Q: What does DFT-PBEsol give for ordered Cd₀.₅Zn₀.₅Te in I4̄2d?
A: The V/N is 31.0 A^3/atom.

Q: What does DFT (LDA) give for the (110) surface of chalcopyrite AgGaS2 in I-42d (6.0 Å film) (remark: doubtful: it includes the strain energy of another functional's geometry)?
A: The γ_surf is 0.60 J/m².

Task: estimate the PBE0@PBE result for ordered MoSe₀.₅Te₁.₅ in P3m1.
Answer: calculated largest gap near EF 1.675 eV and calculated ε(lowest unoccupied) − ε(highest occupied) 1.675 eV

Task: estimate the r²SCAN+rVV10 result for Bi3SbS2Te4 in Cm.
Answer: heat of formation -0.29 eV/atom

Q: What does HSE06@PBE give for a neutral missing O atom (v_O) (next to 1 Si) in HfSiO₄ in Cmmm (24-atom cell)?
A: The calculated largest gap near EF is 2.468 eV and the calculated ε(lowest unoccupied) − ε(highest occupied) is 1.692 eV.
As measured, undoped HfSiO4 (amorphous) has a band gap of 6.0 eV.

Task: estimate the WC result for ordered Cs₀.₅K₀.₅AgO in Immm (remark: doubtful).
Answer: hole eff. mass (directional harmonic avg.) 3.306 m_0

Task: estimate the RPBE+D3 result for a 2D sheet of ordered BiSbSe₀.₅STe₁.₅.
Answer: ionization potential (IP) 5.27 eV

Q: What does PBEsol+D3(BJ)-ATM give for face-centered cubic Ru?
A: The calculated bandgap energy is 0.00 eV.
Experiment gives Ru (P63/mmc) a band gap of 0 eV (a metal, no gap).

Task: estimate the MACE-MPA-0 (machine-learned potential) result for a (100)-oriented surface of AgCuNiSn in Pmn2₁ (4.5 Å film).
Answer: γ_surf 0.78 J/m²

Q: What does rev-vdW-DF2 give for a neutral O interstitial in graphite (C) in P63/mmc (36-atom cell)?
A: The greatest distance moved by any host atom is 0.205 angstrom.

Q: What does DFT-PBE give for the (11-20) surface of InGaAsBi in R3m (6.7 Å film)?
A: The mean nearest-neighbour distance is 2.608 angstrom, the geometric slab thickness excluding atomic radii is 5.107 angstrom and the minimum nearest-neighbour distance is 2.465 angstrom.

Q: What does DFT-PBEsol give for a (010)-oriented surface of ordered Ga₀.₅Al₀.₅N in Cm (7.9 Å film)?
A: The ionization potential (IP) is 5.79 eV.

Q: What does PBE+D3(BJ) give for Cl substituting for Te (Cl_Te) (next to 3 Mn) in MnBi₂Te₄ in R3̄m (1 in 16)?
A: The lattice parameter a is 4.254 angstrom, the unit-cell edge length c is 40.45 angstrom, the doped-site bond distance d_avg, averaged over the 3 nearest neighbours is 2.754 angstrom and the relative change in mean atomic volume is -0.933 %.

Task: estimate the PBE+D3(BJ) result for a 2D sheet of TaNbWS₆ in Cm (1 layer).
Answer: heat of formation -1.00 eV/atom

Q: What does DFT-PBEsol give for a 2D sheet of ordered PtPdSe₂Te₁.₅S₀.₅ (remark: doubtful)?
A: The ionization potential (IP) is 5.20 eV.

Q: What does DFT-PBE give for a (100)-oriented surface of Mg₂CaSn₂S₅ in I4/mmm (8.0 Å film)?
A: The mean nearest-neighbour distance is 2.591 angstrom, the geometric slab thickness excluding atomic radii is 7.078 angstrom and the minimum nearest-neighbour distance is 2.438 angstrom.